Formula & Symmetry & experimental value & Method & Remark & Volume [Å³ per atom] \\
\hline
orthorhombic Cr$_3$B$_4$ & Immm & volume = 8.20 Å³/atom (diffraction) & PET-OMATPES (a learned potential that was trained on r2SCAN), at its own relaxed structure and not DFT's & - & 7.9 \\
monoclinic SrGa$_2$O$_4$ & P2$_1$/c & volume = 14.42 Å³/atom (diffraction) & BLYP & - & 15.4 \\
orthorhombic PbBi$_2$S$_4$ & Pnma & volume = 24.86 Å³/atom (diffraction) & SCAN & it relaxed far from the starting structure & 26.0 \\
AuGa2 & Fm-3m & volume = 18.57 Å³/atom (diffraction) & RPBE & - & 20.6 \\
B2 NiAl & - & volume = 11.96 Å³/atom (diffraction) & BEEF-vdW & - & 12.2 \\
Tl3TaS4 & I-43m & volume = 28.20 Å³/atom (diffraction) & MS2 & - & 28.4 \\
triclinic Tl$_4$Ta$_2$S$_{11}$ & P$\bar{1}$ & volume = 25.74 Å³/atom (diffraction) & r²SCAN & - & 26.8 \\
orthorhombic ErBiW$_2$O$_9$ & Pnma & volume = 13.79 Å³/atom (293 K, diffraction) & revPBE+D3 & - & 13.8 \\
Zr2SnC MAX phase & P63/mmc & - & SCAN & - & 17.9 \\
zinc-blende InAs & F$\bar{4}$3m & volume = 27.79 Å³/atom (diffraction) & rVV10 & - & 30.0 \\
cotunnite (PbCl$_2$) & - & volume = 25.91 Å³/atom (diffraction) & PBEsol & - & 25.6 \\
cubic CeS & Fm$\bar{3}$m & volume = 24.11 Å³/atom (diffraction) & LDA & - & 21.6 \\
famatinite-type Cu$_3$SbSe$_4$ & - & volume = 22.59 Å³/atom (diffraction) & SCAN & - & 22.5 \\
cubic Ni$_2$NbSn & Fm$\bar{3}$m & volume = 14.58 Å³/atom (diffraction) & B3LYP & - & 15.0 \\
monoclinic LiBO$_2$ & P2$_1$/c & volume = 9.26 Å³/atom (diffraction) & BLYP & - & 10.1 \\
alpha-CdSO₄ & - & volume = 12.12 Å³/atom (diffraction) & vdW-DF-cx & - & 12.2 \\
C15 YIr2 & Fd-3m & volume = 17.58 Å³/atom (diffraction) & MS2 & - & 17.6 \\
beta-FeSO$_4$ & - & volume = 11.81 Å³/atom (293 K, diffraction) & r²SCAN & - & 11.8 \\
orthorhombic PrLuSe$_3$ & Cmcm & volume = 25.67 Å³/atom (193 K, diffraction) & PBE & - & 26.7 \\
CeRhIn5 & P4/mmm & - & r2SCAN, at 300 K with vibrations & - & 23.9 \\
orthorhombic Rb(H$_2$SeO$_3$)(HSeO$_3$) & P2$_1$2$_1$2$_1$ & volume = 13.74 Å³/atom (diffraction) & r2SCANh & - & 13.8 \\
tetragonal BaTiO3 & P4mm & volume = 12.81 Å³/atom (298 K, diffraction) & r2SCAN0 & - & 12.7 \\
monoclinic LuCd$_4$O(BO$_3$)$_3$ & Cm & volume = 11.77 Å³/atom (293 K, diffraction) & r²SCAN & - & 11.8 \\
half-Heusler ZrNiSn & F-43m & volume = 18.91 Å³/atom (diffraction) & r²SCAN & - & 19.1 \\